DFT results

At the r²SCAN+U level, FeTi2O6 (Fddd) shows a density of 4.03 g/cm³.
At the DFT (r2SCAN) level, monoclinic CuH2F4 (P21/c, monoclinic) shows a magnetic moment of 0.00 μB per atom.
At the HSE06+D3 level, rhombohedral YOI (yttrium oxyiodide) (R-3m, rhombohedral) shows a magnetic moment of 0.00 μB per atom.
According to DFT (r2SCAN), hexagonal Cs2Ti(TeO3)3 (P63/m, hexagonal) has a formation energy of -1.74 eV per atom.
At the r²SCAN+rVV10 level, trigonal Bi2RhTe3Cl3 (P31m, trigonal) shows a density of 6.10 g/cm³, an energy above competing phases of 111 meV/atom and a cohesive energy of 3.14 eV/atom.
At the hybrid DFT (HSE06) level, monoclinic cadmium orthotellurate shows a volume of 12.6 Å³ per atom.
At the r²SCAN+rVV10 level, SrBi2Te4 (R-3m) shows a bulk modulus of 30 GPa.
According to DFT (r2SCAN), cubic Ce3Pd3Bi4 (I-43d, cubic) has a calculated band gap of 0.00 eV.
According to DFT (r2SCAN), monoclinic In(OH)3 (indium hydroxide) (Cc, monoclinic) has a density of 4.51 g/cm³, an energy above competing phases of 24 meV/atom and a cohesive energy of 3.91 eV/atom. As measured, In(OH)3 (Im-3) has a density of 4.4 g/cm³.
According to DFT-PBE, Co4N (Cmcm) has a largest atomic moment of 1.95 μB, a magnetisation of 1.27 T, a size of the spin polarisation at Fermi level of 62 % and a lead of parallel spins over the best other order of 48 meV per magnetic atom. When Co4N (Pm-3m) is measured, the ordered moment is 1.75 μB (film, for Co, 17 K, polarised neutron reflectivity at 0.5 T).
According to r²SCAN+U, Cs2CoO3 (I212121) has a largest atomic moment of 2.87 μB, a magnetisation of 0.00 T and a lead of parallel spins over the best other order of -205 meV per magnetic atom.
According to DFT (r2SCAN), KAu2In (Cmcm) has a calculated band gap of 0.00 eV.
According to r²SCAN+D4, orthorhombic BOF (boron oxyfluoride) (Pnma, orthorhombic) has a volume of 10.6 Å³ per atom.
According to DFT (r2SCAN), orthorhombic AgInTeSe (I212121, orthorhombic) has a density of 5.75 g/cm³, an energy above competing phases of 12 meV/atom and a cohesive energy of 2.96 eV/atom.
At the r²SCAN+U, with Eu²⁺ and U = 5 eV level, trigonal CaEu2Cl6 (P-3, trigonal) shows a position of the lowest empty 4f level by r2SCAN+U of 12.0 eV and a position of the highest filled 4f level by r2SCAN+U of 1.6 eV.
According to DFT-PBE, orthorhombic SmTeI (Pmmn, orthorhombic) has a formation energy of -1.44 eV per atom.
According to DFT (r2SCAN), tetragonal BaNiGe3 (I4mm, tetragonal) has a density of 6.78 g/cm³, an energy above competing phases of 42 meV/atom, a cohesive energy of 4.11 eV/atom and a states at Fermi level of 0.35 per eV per atom.
At the DFT (r2SCAN) level, orthorhombic CsPdO2 (Cmcm, orthorhombic) shows a density of 4.68 g/cm³, an energy above competing phases of 25 meV/atom, a cohesive energy of 3.58 eV/atom and a states at Fermi level of 0.17 per eV per atom.
According to r²SCAN+U, tetragonal Ba2HfMoO6 (I4/mmm, tetragonal) has a shear modulus of 93.6 GPa and a Young's modulus of 238 GPa.
At the r²SCAN+U level, Cs2NiGaO4 (I-4) shows a formation energy of -1.58 eV per atom.
At the r²SCAN+rVV10 level, rhombohedral LuMg2AlTe5 (R-3m, rhombohedral) shows a density of 5.51 g/cm³, an energy above competing phases of 44 meV/atom and a cohesive energy of 3.72 eV/atom.
According to PBEsol+U+V, tetragonal NiCr2O4 (nickel chromite) (I41md, tetragonal) (element: Ni) has a mean U by linear response of 7.96 eV, a mean V to the ligands by linear response of 1.13 eV and a d share of the valence-band top by PBEsol+U+V of 29 %.
At the DFT (r2SCAN) level, SrPt2GeSi (I4mm) shows a magnetic moment of 0.00 μB per atom.
At the DFT (r2SCAN) level, KHg2TaF6 (Fm-3m) shows a formation energy of -2.73 eV per atom.
At the DFT (r2SCAN) level, orthorhombic Co3SeS5 (Pmn21, orthorhombic) shows a volume of 14.9 Å³ per atom.
At the hybrid DFT (HSE06) level, skutterudite iridium triarsenide shows a calculated band gap of 0.76 eV.
At the DFT (r2SCAN) level, orthorhombic YCo3 (Cmcm, orthorhombic) (remark: the magnetic order is undecided) shows a magnetic moment of 1.11 μB per atom. Experimentally, YCo3 (phase not stated) has a saturation moment per atom of 0.38 μB (4.2 K, crystalline compound).
At the r²SCAN linear response level, monoclinic K2MoCl6 (potassium hexachloromolybdate(IV)) (C2/m, monoclinic) shows a magnon bandwidth by linear response of 10 meV, a Curie-Weiss temperature by linear response of -29 K and a magnon speed by linear response of 6.3 km/s.
At the r²SCAN+U level, CrF4 (P21/c) shows a density of 3.49 g/cm³ and an energy above competing phases of 39 meV/atom. In experiments on CrF4 (amorphous), the density is 2.89 g/cm³.
According to G₀W₀@r²SCAN, before the exciton, monoclinic Sr2PO3F3 (Cc, monoclinic) has a calculated band gap by G0W0, before the exciton of 8.86 eV.
According to r²SCAN+rVV10, rhombohedral KInS2 (R-3m, rhombohedral) has a density of 3.83 g/cm³, an energy above competing phases of 10 meV/atom and a cohesive energy of 3.58 eV/atom.
At the DFT-PBE level, Rb2MnF6 (Fm-3m) shows a density of 3.40 g/cm³, an energy above competing phases of -60 meV/atom and a cohesive energy of 4.10 eV/atom. Experimentally, Rb2MnF6 (Fm-3m) has a density of 3.73 g/cm³ (cubic, K2PtCl6 type, X-ray density).